DFT-LDA run on monoclinic ordered InP0.6As0.4 (Cm) finished: calculated gap between the highest occupied and lowest unoccupied levels = 0.052 eV
r²SCAN run on orthorhombic ordered Si0.5Sn0.5(010) slab (Imm2), 3.7 Å film with H-terminated surfaces finished: electron affinity (EA) = 3.24 eV
rev-vdW-DF2 run on HfZrSn4S8Se4 (Cm) (remark: doubtful) finished: conduction-band effective mass = 0.49 m₀
HSEsol run on hexagonal Li3Sb (P63/mmc), Mg dopant on a Li site (Mg_Li) (9-fold site), 1.85% Mg doping (remark: doubtful) finished: total magnetic moment per cell = 1 μ_B
rSCAN run on Pt (Fm-3m) finished: calculated band gap Eg = 0.00 eV; vs observed: band gap 0 eV (a metal, no gap)
GGA-PBEsol run on L11 PdPt finished: calculated band gap Eg = 0.00 eV
r²SCAN run on trigonal ordered MoS1.25Se0.75 (P3m1), Ta dopant on a Mo site (Ta_Mo) (site 3 of 4), 1-in-12 replacement (remark: doubtful: it includes the strain energy of another functional's geometry) finished: substitutional energy = -0.74 eV
r²SCANh run on Pb3STe2 (I4/mmm), (100) surface, 6.7 Å film (remark: doubtful) finished: work function = 4.50 eV
DFT-LDA run on 2H-NbS2 (P63/mmc), ultrathin sheet, N = 3 layers finished: N(E) within ~0.2 eV of EF = 0.856 states/eV per atom
r²SCAN run on monoclinic InAlB2N4 (Cm) finished: average distance from Al to its 4 nearest neighbors = 1.878 Å, average distance from In to its 4 nearest neighbors = 2.181 Å
PET-OMAD-S (machine-learned potential) run on tetragonal Cu7Ir (P4/mmm), neutral Cu monovacancy (V_Cu) (site 1 of 4), 32-atom simulation cell, Cu-rich chemical potentials finished: E_f = 1.43 eV
GGA-PBEsol run on Hf3Ru3As2P (P3) finished: N(E) within ~0.4 eV of EF = 0.483 states/eV per atom
PBE+D3 run on zinc blende GaP(110) slab, 21.1 Å thick finished: electron affinity (EA) = 4.23 eV; vs observed: electron affinity 3.45 eV (single crystal, (110) face, cleaved surface, approximate preliminary value, photoemission)
PET-OMAD-S (machine-learned potential) run on trigonal Sn2CuAu (P-3m1) (remark: without LO-TO splitting) finished: highest Γ-point phonon frequency = 208 cm⁻¹
SevenNet-0 (machine-learned potential) run on TiSnSe4 (P3m1), Ga substituting for Sn, 1 in 4 (remark: doubtful: it includes the strain energy of another functional's geometry) finished: substitutional energy = -0.06 eV
GGA-PBE run on cubic TiSc3N4 (Pm-3m), Ga dopant on a Ti site (Ga_Ti), 1-in-4 replacement finished: N(E) within ~0.4 eV of EF = 0.176 states/eV per atom
GGA-PBEsol run on tetragonal ordered CdS0.5Se0.5 (P-4m2), P dopant on a S site (P_S), +3% (001) epitaxial strain, dopant fraction 1/8 (remark: doubtful) finished: substitutional energy = 2.18 eV
rev-vdW-DF2 run on rhombohedral TlLuPI (R3m), ultrathin sheet, N = 2 layers finished: ⟨dNN⟩ = 2.862 Å, z_max − z_min of the atomic positions = 13.79 Å, average interlayer distance d = 8.593 Å
SCAN run on cubic NbBaO3 (Pm-3m) (remark: doubtful: it includes the strain energy of another functional's geometry) finished: formation enthalpy = -3.19 eV/atom
DFT-LDA run on monoclinic AuNi2 (C2/m) finished: net spin moment = 0.35 Bohr magnetons per atom
GGA-PBEsol run on Hf3S5Se, As substituting for S (site 1 of 2) in a sheet, 20% As finished: calculated gap between the highest occupied and lowest unoccupied levels = 0.000 eV
DFT-LDA run on Sn2SSe (P21/m), sheet, 1 layer finished: electron affinity (EA) = 3.76 eV
GGA-PBEsol run on Ge2Sb2Te5 (Cm) finished: formation enthalpy = -0.06 eV/atom; vs observed: Ge2Sb2Te5 (layered tetradymite-like, P-3m1): formation enthalpy -0.1107 eV/atom (298 K, silver-saturated, extrapolated from 455-505 K, EMF of galvanic cells)
GGA-PBE run on zircon-type HfSiO4 finished: formation enthalpy = -3.14 eV/atom; vs observed: formation enthalpy -2050 kJ/mol (powder, 298 K, drop solution calorimetry)